Crystal	Space group	System	measured	Functional	Remark	Result
α-tungsten monoboride	-	at a pressure of 10 GPa	WB (I41/amd) at ambient pressure: band gap = 0 eV (a metal, no gap)	DFT-HSE06	-	theoretical band gap Eg 0.00 eV
Ta4TiPt3	Cmmm	-	-	DFT (LDA)	-	density of states within about 0.2 eV of the Fermi energy 0.782 states/eV per atom
Cs3In3P2	R-3m	on the lattice of Cs3Ag3P2	-	DFT (LDA)	-	theoretical band gap Eg 0.00 eV
CrAg₃H₆	C2/m	-	-	PET-OMat-S (machine-learned potential)	doubtful: it relaxed to a cell whose proportions differ from the given one's by over 8%	cell volume per atom 10.0 Å³ per atom
PdMnP	Pmmn	uudd state	-	DFT (LDA)	-	cell volume per atom 12.5 Å³ per atom
BiFeO₃ (bismuth iron oxide)	R-3c	-	BiFeO3 (perovskite): saturation moment per atom = 0.01 μB (in a saturating field, 5 K, weak ferromagnetism of canted antiferromagnet, epitaxial film, SQUID magnetometry)	DFT-HSE06	-	net magnetization 1.00 μB per atom
ZrLuN₂	P4/mmm	-	-	AM05	-	θD^el 592.7 K
Zn₄SSe₂Te	Pmm2	at a pressure of 1 GPa	-	DFT-PBEsol	doubtful: the k-mesh, or the interpolation on it, may be too coarse	total (electronic + ionic) dielectric constant 10.5
ordered Si₁.₅Sn₀.₅C	P3m1	(0001) biaxial strain, ε = +0.75%	-	DFT-r2SCAN	-	out-of-plane strain normal to (0001) -0.229 %
Cs2TaBr6	Fm-3m	-	-	WC	-	density of states within about 0.2 eV of the Fermi energy 0.982 states/eV per atom; Hill shear modulus 7.75 GPa; Hill-averaged Young's modulus 19.49 GPa; stiffness matrix element C11 20.54 GPa; stiffness matrix element C12 9.88 GPa; stiffness matrix element C44 9.95 GPa
C₅FeO₅	C2/c	at a pressure of 6 GPa	-	DFT (LDA)	-	theoretical Eg (direct) 3.398 eV
Nb₂Na₂Se₃O	P3m1	-	-	PBEsol+DMFT	-	theoretical band gap Eg 0.57 eV
C₂₂H₁₂N₂O₂S	P-1	-	-	HSE06+D3(BJ)	doubtful	directionally averaged hole effective mass (harmonic mean) 6.198 m₀
BaLi4Sb2	R-3m	-	-	AM05	-	theoretical Eg (direct) 1.083 eV
Ni₉CrSc₂	P4/mmm	[001] axis strained uniaxially by +0.5%	-	PBEsol+SOC	-	theoretical band gap Eg 0.00 eV
beta-magnesium molybdate	C2/m	-	refractive index = 1.84 (powder, at 589 nm, greatest principal value, grain immersion in white light)	HSE06+BSE	-	lowest direct exciton binding energy 2.324 eV; lowest dipole-allowed exciton energy 4.336 eV; refractive index at 589 nm including excitonic effects 1.923
In₃Ag₂Au₄	C2/m	-	-	HSEsol+SOC	-	cell volume per atom 18.7 Å³ per atom
Sr2Ni3ZnGa4	P-4m2	-	-	WC	-	density of states within about 0.2 eV of the Fermi energy 0.662 states/eV per atom
Sn₄Ag	Ccce	-	-	HISS	-	theoretical band gap Eg 0.00 eV
W₃Hf₂Ta₃	Immm	-	-	r²SCAN+SOC	-	density of states within about 0.2 eV of the Fermi energy 0.959 states/eV per atom
ZnCu₂O₄	Fd-3m	-	-	AM05+U+SOC	-	maximum site-projected spin moment 0.914 Bohr magnetons; largest magnitude of the atomic orbital moment μL 0.083 Bohr magnetons
TaCaO₃	I4/mcm	using the SrTaO₃ cell parameters	-	MS0	-	density of states within about 0.4 eV of the Fermi energy 0.290 states/eV per atom
Mn₃Ta₅	P4/mmm	-	-	MACE-MPA-0 (machine-learned potential)	-	compression modulus 260 GPa
In₂Te₃ (indium sesquitelluride)	Fdd2	using the Sb₂Te₃ cell parameters	-	DFT-PBEsol	-	density of states within about 0.2 eV of the Fermi energy 0.291 states/eV per atom